DFT results

Task: estimate the GGA-PBEsol result for ZnSnO<sub>2</sub> (Imma).
Answer: average volume per atom 16.8 Å3/atom

Q: What does r²SCAN give for KSbO3 (R-3)?
A: The average volume per atom is 15.4 Å3/atom.
Measurements on it find a volume of 15.11 Å³/atom (diffraction).

Q: What does Stillinger-Weber (force field) give for Hg2Cd2S3Se (P3m1) (-1.5% biaxial strain in the (11-20) plane)?
A: The average volume per atom is 25.2 Å3/atom.

Task: estimate the MACE-MPA-0 (machine-learned potential) result for YSc<sub>2</sub>GaN<sub>4</sub> (C2/m) (-3.6% uniaxial deformation along [001]).
Answer: average volume per atom 12.0 Å3/atom

Task: estimate the optB88-vdW result for GaAs (gallium arsenide) (I4mm) (at 1.5 gigapascals).
Answer: average volume per atom 21.1 Å3/atom
Measurements on GaAs (F-43m) at ambient pressure find a volume of 22.59 Å³/atom (diffraction).

Task: estimate the DFT-LDA result for GaB2N2As (Cm) (-1.2% biaxial strain in the (001) plane).
Answer: average volume per atom 9.7 Å3/atom

Q: What does SevenNet-0 (machine-learned potential) give for CdZnSSe (P3m1) ((0001)-plane biaxial strain: +1.2%)?
A: The average volume per atom is 25.2 Å3/atom.

Task: estimate the PET-OMAD-S (machine-learned potential) result for In<sub>8</sub>P<sub>7</sub>As (Fmm2) ((001)-plane biaxial strain: +2%).
Answer: average volume per atom 26.2 Å3/atom

Task: estimate the GGA-PBE result for In<sub>2</sub>GaN<sub>3</sub> (P3m1).
Answer: average volume per atom 14.7 Å3/atom

Task: estimate the r²SCAN result for W<sub>2</sub>MoSi<sub>6</sub> (C2/m) ((010)-plane biaxial strain: -1%).
Answer: average volume per atom 13.2 Å3/atom

Task: estimate the PET-OMat-S (machine-learned potential) result for ScIn2AlO6 (R3) (at 15 GPa).
Answer: average volume per atom 10.8 Å3/atom

Task: estimate the GGA-PBE result for Pb2ZrTiO6 (I4/m) (+3% biaxial strain in the (001) plane).
Answer: average volume per atom 14.0 Å3/atom